Computed values

## lithium sulfate [Cmcm, orthorhombic]
r2SCAN meta-GGA results
cell volume per atom: 9.7 A^3/atom
measured: Li2SO4 (P21/c): volume = 11.70 Å³/atom (diffraction)

## Rb$_3$Tm$_2$BiTe$_6$ [C2/m, monoclinic]
r2SCAN+rVV10 results
cell volume per atom: 36.7 A^3/atom

## V2NiPd6 [Fmmm]
r2SCAN meta-GGA results
plasma frequency ω$_p$: 3.84 eV
root-mean-square Fermi velocity: 3.38 ×10⁵ m/s
product of electrical resistivity ρ and carrier mean free path λ: 13.6 ×10⁻¹⁶ Ω m²
ω$_p$,min: 3.64 eV
ω$_p$,max: 4.06 eV
product of resistivity and electron mean free path along the most favourable axis: 13.0 ×10⁻¹⁶ Ω m²

## Hf6CoIr5 [P2/m]
r2SCAN meta-GGA results
modulus of the Co atomic spin moment with SO coupling: 1.65 μB